{"formula": "AlInAs₂", "sg": "P3m1, #156", "xc": "GFN1-xTB (tight binding)", "volume [Å³/atom]": 24.2}
{"formula": "Ge3Si3N8", "sg": "R3", "xc": "PET-MAD-S 1.6+D3(BJ) (machine-learned potential)", "volume [Å³/atom]": 10.3}
{"formula": "InGa₂B₃N₆", "sg": "P-62m, #189", "xc": "HSE06+D3", "volume [Å³/atom]": 14.3}
{"formula": "Ga7P2Bi2Sb3", "sg": "R3m", "xc": "r2SCAN", "volume [Å³/atom]": 27.1}
{"formula": "MgHf₄C₂As", "sg": "P-6m2, #187", "xc": "PET-OMat-S (machine-learned potential)", "volume [Å³/atom]": 17.1}
{"formula": "RhCo4NiGa2", "sg": "R-3m", "xc": "SevenNet-l3i5 (machine-learned potential)", "volume [Å³/atom]": 12.0}
{"formula": "AuSn", "sg": "Pm-3m", "xc": "PET-MAD-S 1.6 (machine-learned potential)", "volume [Å³/atom]": 21.6, "expt.": "AuSn (P63/mmc): volume = 22.35 Å³/atom (diffraction)"}
{"formula": "Pb₃S₂Br₂", "sg": "C2/m, #12", "xc": "r2SCAN", "volume [Å³/atom]": 33.2}